Simulation summary

Na2LiInBr2Cl4 [P1], +1.6% [100] uniaxial strain, lateral dimensions fixed; r2SCAN+D3(BJ)-ATM; calculated min. direct gap: 3.928 eV
InMnGaF6 [P312]; HSE06; E_form: -2.59 eV atom⁻¹
AlB3N4 [Cm], +1.6% [100] uniaxial strain, lateral dimensions fixed; RS-DDH; calculated band gap: 4.30 eV
Ta4AlGe [I422]; HSE06; cell volume per atom: 16.8 Å3/atom
ZnReO3 [R-3]; AM05 (remark: doubtful); hole conductivity effective mass (directional harmonic mean): 1.201 m₀
ZrTaW2Ge2 [P4mm]; r2SCAN; D_calc: 12.80 g/cm^3; mean nearest-neighbour distance: 2.691 Å; unit-cell parameter a: 3.769 Å; lattice constant c: 7.173 Å; average W-site bond length (8 nearest neighbors): 2.690 Å
InGaB2N4 [I-42m]; PBEsol; E_form: -0.32 eV atom⁻¹
Sc3AlN [Pm-3m]; PET-OMAD-S (machine-learned potential); incompressibility: 108 GPa
CuGa3P2Te2 [P-4m2]; r2SCAN (remark: without LO-TO splitting); highest-frequency Γ mode without LO–TO splitting: 348 1/cm
SrNiC [P42/mmc]; HSE06; cell volume per atom: 17.8 Å3/atom
SrCa5Se6 [C2/m]; r2SCAN; average Se-site bond length (6 nearest neighbors): 2.998 Å
Si3CO8 [C2]; PBEsol; lowest ω_opt(Γ) (< 0 if imaginary): 56.53 1/cm; direction-averaged optical dielectric constant: 2.280; long-wavelength index of refraction (isotropic average): 1.510
CuAuMnGeSe4 [I-4]; PBEsol+SOC; average DOS within approximately ±0.4 eV of the Fermi level: 0.201 states/eV per atom; highest spin moment of any atom: 4.169 μ_B; largest magnitude of the atomic orbital moment μL: 0.012 μ_B
Fe3NiB2 [Fmm2]; HSE06; calculated band gap: 0.00 eV
YScIn2N4 [Cmmm]; r2SCAN (remark: without LO-TO splitting); highest-frequency Γ mode without LO–TO splitting: 602 1/cm
Hf2NiAg [Fm-3m]; LDA; calculated band gap: 0.00 eV
Ca2Mg2Se3S [Amm2]; PBEsol; E_form: -1.60 eV atom⁻¹
BaMgAsBr [P4/nmm], +2% (110) biaxial strain, out-of-plane dimension fixed; DD-r2SCANH+SOC; calculated min. direct gap: 2.453 eV
δ-TiCu [P4/mmm]; PBEsol; cell volume per atom: 13.7 Å3/atom; vs experimental value: volume 14.08 Å³/atom (diffraction)
NaLiZrSe3 [C2/m]; LDA (VWN); effective mass of electrons: 0.59 m₀
TlInSeCl6 [I-4], under uniaxial strain of -2.4% in the [001] direction; PBEsol; energy relative to the unstrained structure: 0.857 meV/atom; stress along the uniaxial loading direction (positive for tension): -0.436 GPa
Ti2CuAl3 [R-3m], (11-20) in-plane biaxial strain of +0.75%; HSE06; magnetic moment per atom: 0.32 μ_B/atom
Ta5Mo [P4/mmm]; EAM (force field); c44: 88.30 GPa; νH: 0.339; polycrystalline longitudinal elastic wave velocity vl: 4.332 km s⁻¹; transverse wave speed cT in a polycrystalline solid: 2.140 km s⁻¹; θD from the mean sound velocity: 275.1 K
Ni5Al3 [Cmmm], (100) in-plane biaxial strain of +1%; PET-OMat-S (machine-learned potential); lowest ω_opt(Γ) (< 0 if imaginary): 108.0 1/cm
Ba3Se [R-3m]; PBEsol; unit-cell parameter a: 4.451 Å; lattice constant c: 34.93 Å; D_calc: 4.081 g/cm^3; mean nearest-neighbour distance: 3.524 Å; average nearest-neighbor distance around Se (CN = 6): 3.215 Å
β-Sn3N4 [P63/m]; PBEsol; incompressibility: 114 GPa; vs experimental value: Sn3N4 (γ, spinel, Fd-3m): bulk modulus 149 GPa (equation of state)
CaInAlGe2 [P3m1]; PET-OMAD-S (machine-learned potential); cell volume per atom: 22.8 Å3/atom
Mg3CdS4 [P-43m]; r2SCAN+D4; highest Γ-point phonon frequency of the simulation cell: 346.3 1/cm; mixing energy relative to MgS and CdS in the F-43m structure: 0.101 meV/atom
CaF2 [Fm-3m], -1% uniaxial strain along [110]; PBEsol; lowest ω_opt(Γ) (< 0 if imaginary): 244.2 1/cm; direction-averaged optical dielectric constant: 2.326; long-wavelength index of refraction (isotropic average): 1.525; vs experimental value: unstrained CaF2 (Fm-3m): electronic permittivity 2.05, refractive index 1.434 (at 589 nm)
Sn4Te5 [I4/m]; mBEEF; cell volume per atom: 32.7 Å3/atom
SrCa2Se3 [Immm]; r2SCAN; unit-cell parameter a: 4.272 Å; lattice parameter b: 6.070 Å; lattice constant c: 12.83 Å; D_calc: 4.039 g/cm^3; mean nearest-neighbour distance: 2.982 Å; average nearest-neighbor distance around Se (CN = 6): 3.028 Å
La2SbSe [C2/m]; MACE-MPA-0 (machine-learned potential); cell volume per atom: 31.8 Å3/atom